Simulation summary

Ba2NiTeO6 in R-3m by r²SCAN+U -> formation enthalpy -2.20 eV per atom
cubic Br6GeRb2 in Fm-3m, no. 225 by r²SCAN+rVV10 -> density 4.29 g/cm^3, ΔE vs. competing phases -4 meV atom⁻¹, cohesive energy 2.88 eV per atom
orthorhombic Cs3Ni2O4 in Cmcm, no. 63 by r²SCAN+rVV10 -> mean atomic volume 19.1 A^3/atom
monoclinic BaS4Sr in C2, no. 5 by r2SCAN -> density 3.53 g/cm^3, ΔE vs. competing phases 35 meV atom⁻¹, cohesive energy 4.25 eV per atom
rhombohedral I2La2Rh in R-3m, no. 166 by r²SCAN+rVV10 -> formation enthalpy -1.28 eV per atom
Tl2HgF6 in P4/mmm by the learned potential PET-MAD, at its own relaxed structure and not DFT's -> MLIP-relaxed volume 19.56 A^3/atom, ML-potential formation energy E_form -1.770 eV per atom, MLIP-predicted energy above the convex hull of competing phases 59 meV atom⁻¹
orthorhombic Co2La3Sn7 in Cmmm, no. 65 by r2SCAN -> maximum local magnetic moment 0.71 Bohr magnetons, volume magnetization μ_0M 0.05 T, absolute spin polarisation at the Fermi level 26 %, E(lowest non-FM order) − E(FM) 7 meV per magnetic atom
KRuO3 in R-3 by r2SCAN -> calculated minimum direct band gap 0.91 eV
tetragonal C4CuNa3 in I-4m2, no. 119 by r2SCAN -> mean atomic volume 16.9 A^3/atom
cubic Fe2GaNi in F-43m, no. 216 by PBE -> net magnetization 1.22 μB/atom; vs expt.: saturation moment per atom 1.222 μB (inverse Heusler, Hg2CuTi type, SQUID magnetometry)
rhombohedral thallium bismuth selenide in R-3m, no. 166 by HSE06 -> formation enthalpy -0.46 eV per atom
rhombohedral Bi3SbTe3 in R3m, no. 160 by r²SCAN+rVV10 -> calculated bandgap 0.00 eV